Calculated properties

Crystal	Symmetry	expt.	Theory	Remark	Result
Sn2Zn4CdMg5	I4/mmm, No. 139	-	r²SCAN	-	lattice parameter a 4.424 Å; cell parameter along the c axis 23.98 Å; ρ 5.187 g/cm3; average nearest-neighbour interatomic distance 2.898 Å; distance from magnesium to the closest atom in its first coordination shell 2.838 Å; largest Mg–ligand distance in the first coordination shell 3.236 Å
cubic CaF2	-	highest zone-centre phonon 320 cm⁻¹ (fluorite, Raman spectroscopy)	PBEsol	without LO-TO splitting	maximum zone-center phonon frequency (no LO-TO splitting) 319 cm-1
RuMoHf2	P4/mmm, No. 123	-	OFR2	-	volume per atom 17 A^3/atom
Pt3Ga	R-3m	-	PET-OMat-S (machine-learned potential)	-	highest Gamma-point phonon wavenumber of the calculated cell 192.6 cm-1
RuMnYGe2	F222, No. 22	-	PBEsol	-	volume per atom 17 A^3/atom
Ga2InZnSr	Imm2, No. 44	-	PBEsol	without LO-TO splitting	maximum zone-center phonon frequency (no LO-TO splitting) 221 cm-1
YGe2	P6/mmm, No. 191	-	PBEsol	-	N(E) within ~0.2 eV of E_F 0.468 states/eV per atom; mean Fermi velocity ⟨v_F⟩ 6.901 10⁵ m/s
AuZr2	C2/m, No. 12	-	r²SCAN	-	N(E) within ~0.4 eV of E_F 0.613 states/eV per atom